Computed values

formula & space group & system & theory & remark & result & observed \\
\hline
scandium platinum silicide ScPtSi & I4$_1$md, No. 109 & - & MACE-MPA-0 (machine-learned potential) & - & volume 18.2 Å³/atom & - \\
Sr$_2$Ni$_3$Ag$_4$ intermetallic & Fmmm, No. 69 & - & MACE-MPA-0 (machine-learned potential) & - & volume 19.3 Å³/atom & - \\
Pt$_2$NiCu$_2$Al$_5$ intermetallic & Cm, No. 8 & - & MACE-MPA-0 (machine-learned potential) & without LO-TO splitting & highest zone-center phonon 371 cm-1 & - \\
Ga$_2$Al$_4$P$_5$As & Cm, No. 8 & (001)-plane biaxial strain: +2% & DFT-PBEsol & - & hole mass (harmonic mean over directions) 0.284 m_e; energy relative to the unstrained cell 7.455 meV/atom; mean in-plane stress, positive in tension 2.859 GPa & - \\
VZnGa & P63/mmc & at 3 GPa & DFT (r2SCAN) & doubtful & orbital moment of the most magnetic element -0.022 μB & - \\
Sb$_4$Ta$_2$O$_{11}$ & P$\bar{1}$, No. 2 & (001)-plane biaxial strain: -1.5% & AK13 & doubtful & electron effective mass 1.43 m_e & - \\
HZO & Pm, No. 6 & - & TASK & - & theoretical band gap 4.87 eV & - \\
Zr$_2$HgAl intermetallic & P4/mmm, No. 123 & - & hybrid DFT (HSE06) & - & formation energy -0.41 eV/atom & - \\
Sb$_4$O$_3$ & R$\bar{3}$m, No. 166 & - & r2SCAN+rVV10 & - & formation energy -0.54 eV/atom & - \\
vanadium monoselenide & P6$_3$/mmc, No. 194 & uniaxial [1$\bar{1}$00] strain of +2.4% & SevenNet-l3i5 (machine-learned potential) & not the ground state & energy relative to the unstrained cell 2.582 meV/atom; uniaxial stress, positive in tension 1.992 GPa & - \\
chromium palladium phosphide CrPd$_5$P & P4/mmm, No. 123 & - & DFT (r2SCAN) & doubtful: it includes the strain energy of another functional's geometry & formation energy -0.36 eV/atom & - \\
PtAuAg$_{10}$ intermetallic & Cm, No. 8 & - & PET-MAD-S 1.6 (machine-learned potential) & - & volume 17.3 Å³/atom & - \\
FeRh$_4$AuGa$_2$ intermetallic & P4/mmm, No. 123 & - & DFT (LDA) & - & bulk modulus 233 GPa & - \\
YScGa$_6$ intermetallic & P4/mmm, No. 123 & - & hybrid DFT (HSE06) & - & density of states within about 0.2 eV of the Fermi level 0.335 states/eV per atom & - \\
FeCoPdNi intermetallic & P2/m, No. 10 & (001)-plane biaxial strain: -0.5% & DFT-PBEsol & - & theoretical band gap 0.00 eV & - \\
GaAl4Sb2As3 & I-4m2 & - & DFT-PBEsol & - & elastic constant C13 47.71 GPa; elastic constant C33 91.89 GPa; elastic constant C44 44.07 GPa; Poisson's ratio (Hill average) 0.269; Vickers hardness (empirical estimate) 5.254 GPa; longitudinal speed of sound in a polycrystal 5.085 km/s & - \\
BaLaPt$_4$ intermetallic & F$\bar{4}$3m, No. 216 & - & MACE-MPA-0 (machine-learned potential) & - & bulk modulus 114 GPa & - \\
YV$_2$Co$_2$ intermetallic & I4/mmm, No. 139 & - & DFT-PBEsol & - & theoretical band gap 0.00 eV & - \\
C$_6$H$_4$BrNO$_3$ & P2$_1$/c, No. 14 & 2 GPa & HSE06+D3 & - & volume 10.8 Å³/atom & C6H4BrNO3 (P21/c) at ambient pressure: volume 12.58 Å³/atom (293 K, diffraction) \\
Al$_3$TeSe$_2$ & C2/m, No. 12 & using the Ga$_3$TeSe$_2$ cell parameters & HSE06+D3 & - & theoretical band gap 2.28 eV & - \\
C$_3$H$_{20}$N$_4$O$_{10}$ & Fmm2, No. 42 & 4 GPa & DD-RSH-CAM & - & theoretical smallest direct gap 10.24 eV & - \\
BaAu$_2$Al$_2$ intermetallic & P4/nmm, No. 129 & 1 GPa & PET-MAD-S 1.6 (machine-learned potential) & - & volume 22.4 Å³/atom & - \\
calcium iron nitride Ca$_2$Fe$_2$N$_3$ & C2/m, No. 12 & - & PET-OMat-S (machine-learned potential) & without LO-TO splitting & highest zone-center phonon 709 cm-1 & - \\
Li2BaSiO4 & I-42m & on the lattice of Li2BaGeO4 & DFT (r2SCAN) & - & electron effective mass 0.51 m_e & - \\